First-principles data

Sn2Ni2Mn in P-3m1 by DFT-r2SCAN => largest local moment 3.97 μ_B, magnetization 0.00 T, magnitude of the spin polarization at the Fermi level 0.00 %, min(E_non-FM) − EFM -42 meV per magnetic atom
Ta4Zr3Sc4C8 in C2/m by DFT-r2SCAN (remark: the magnetic order is undecided) => largest local moment 0.09 μ_B, magnetization 0.04 T, magnitude of the spin polarization at the Fermi level 7 %
BeMn16Ca7As16 in Pm by DFT-r2SCAN => largest local moment 4.50 μ_B, magnetization 0.00 T, min(E_non-FM) − EFM -319 meV per magnetic atom
AlTa9Se19 in Cm by r2SCAN+D4 (remark: the magnetic order is undecided) => largest local moment 0.29 μ_B, magnetization 0.00 T, magnitude of the spin polarization at the Fermi level 0.00 %, min(E_non-FM) − EFM -4 meV per magnetic atom
Cr2B in Fddd by DFT-r2SCAN => largest local moment 1.15 μ_B, magnetization 0.00 T, magnitude of the spin polarization at the Fermi level 0.00 %, min(E_non-FM) − EFM -11 meV per magnetic atom
Fe5Li3Na2O10 in P21/m by r2SCAN+U+rVV10 => largest local moment 3.92 μ_B, magnetization 0.00 T, min(E_non-FM) − EFM -82 meV per magnetic atom
Pd7Se in Fm-3m by DFT-HSE06 => largest local moment 0.40 μ_B, magnetization 0.24 T
Bi2Hf4P3 in P63/mmc by r2SCAN+D4 (remark: the magnetic order is undecided) => largest local moment 0.26 μ_B, magnetization 0.11 T, magnitude of the spin polarization at the Fermi level 20 %
Co9Fe7 in Pm-3m by DFT-r2SCAN => largest local moment 3.08 μ_B, magnetization 2.41 T, magnitude of the spin polarization at the Fermi level 61 %, min(E_non-FM) − EFM 73 meV per magnetic atom
V5CrF24 in P-1 by PBE0 (remark: the magnetic order is undecided) => largest local moment 1.57 μ_B, magnetization 0.03 T
Ti3Mn3Zn4O16 in R32 by DFT-HSE06 => largest local moment 2.55 μ_B, magnetization 0.00 T, min(E_non-FM) − EFM -2 meV per magnetic atom
InMn2SbO6 in P1 by r2SCAN+U => largest local moment 4.20 μ_B, magnetization 0.00 T, min(E_non-FM) − EFM -12 meV per magnetic atom [expt.: InMn2SbO6 (alloy, R3): ordered moment = 3.2 μB (for Mn, 2 K, neutron powder diffraction)]
Rb11Na6MoBi5Cl in P31m by r2SCAN+rVV10 (remark: the magnetic order is undecided) => largest local moment 2.98 μ_B, magnetization 0.06 T, min(E_non-FM) − EFM -6 meV per magnetic atom
Fe9Co17Al6 in Fm-3m by DFT-r2SCAN => largest local moment 3.06 μ_B, magnetization 1.63 T, magnitude of the spin polarization at the Fermi level 91 %, min(E_non-FM) − EFM 75 meV per magnetic atom
Nb35MnN18 in P1 by DFT-r2SCAN => largest local moment 3.36 μ_B, min(E_non-FM) − EFM -4 meV per magnetic atom
IrAgO3 in Fd-3m by DFT-r2SCAN => largest local moment 0.46 μ_B, magnetization 0.00 T, magnitude of the spin polarization at the Fermi level 0.00 %, min(E_non-FM) − EFM -4 meV per magnetic atom
ZnCo4MgB4 in P2/c by DFT-r2SCAN => largest local moment 0.90 μ_B, magnetization 0.00 T, magnitude of the spin polarization at the Fermi level 0.00 %, min(E_non-FM) − EFM -11 meV per magnetic atom
AlMnLa3S7 in P63 by DFT-r2SCAN => largest local moment 4.24 μ_B, magnetization 0.00 T, min(E_non-FM) − EFM -96 meV per magnetic atom
Mn4FeSb4 in C2/m by DFT-r2SCAN => largest local moment 3.79 μ_B, magnetization 0.00 T, magnitude of the spin polarization at the Fermi level 0.00 %, min(E_non-FM) − EFM -23 meV per magnetic atom
Al3FeNbSc in P-3m1 by DFT-r2SCAN => largest local moment 2.52 μ_B, magnetization 0.10 T, magnitude of the spin polarization at the Fermi level 11 %, min(E_non-FM) − EFM -53 meV per magnetic atom
Os2FeMn in Ama2 by DFT-r2SCAN => largest local moment 3.17 μ_B, magnetization 0.02 T, magnitude of the spin polarization at the Fermi level 29 %
layered lithium chromium oxide by DFT-r2SCAN => largest local moment 2.37 μ_B, magnetization 0.00 T, min(E_non-FM) − EFM -65.4 meV per magnetic atom [expt.: ordered moment = 2.68 μB (for Cr, give or take 0.13)]
Co3Ge2 in Pnma by DFT-r2SCAN => largest local moment 1.34 μ_B, magnetization 0.00 T, magnitude of the spin polarization at the Fermi level 0.00 %, min(E_non-FM) − EFM -46 meV per magnetic atom
Al4Pd2Ni13Ta in P4/mmm by DFT-r2SCAN (remark: the magnetic order is undecided) => largest local moment 0.47 μ_B, magnetization 0.13 T, magnitude of the spin polarization at the Fermi level 71 %, min(E_non-FM) − EFM 0.0 meV per magnetic atom
NiFe2Na in Cmcm by DFT-r2SCAN => largest local moment 2.91 μ_B, magnetization 0.00 T, magnitude of the spin polarization at the Fermi level 0.00 %, min(E_non-FM) − EFM -7 meV per magnetic atom
CaCuF4 in I4/mcm by r2SCAN+rVV10 => largest local moment 0.77 μ_B, magnetization 0.00 T, min(E_non-FM) − EFM -2 meV per magnetic atom
MnHf29N40 in Cm by DFT-r2SCAN (remark: the magnetic order is undecided) => largest local moment 2.59 μ_B, magnetization 0.04 T, min(E_non-FM) − EFM 0.0 meV per magnetic atom
FeMn2Nb2Si in Cmcm by DFT-r2SCAN => largest local moment 2.21 μ_B, magnetization 0.00 T, magnitude of the spin polarization at the Fermi level 0.00 %, min(E_non-FM) − EFM -27 meV per magnetic atom
La2CoHfO6 in P21/c by r2SCAN+U => largest local moment 2.63 μ_B, magnetization 0.00 T, min(E_non-FM) − EFM -2 meV per magnetic atom
CuMgO4H4 in P21/c by r2SCAN+U+rVV10 => largest local moment 0.71 μ_B, magnetization 0.00 T, min(E_non-FM) − EFM -17 meV per magnetic atom
MnO2 (manganese dioxide) in Pnnm by r2SCAN+U => largest local moment 2.70 μ_B, magnetization 0.00 T, min(E_non-FM) − EFM -15 meV per magnetic atom [expt.: MnO2 (P42/mnm): ordered moment = 2.34 μB (for Mn)]
La5Si4 in P6/mmm by DFT-r2SCAN => largest local moment 0.12 μ_B, magnetization 0.04 T, magnitude of the spin polarization at the Fermi level 8 %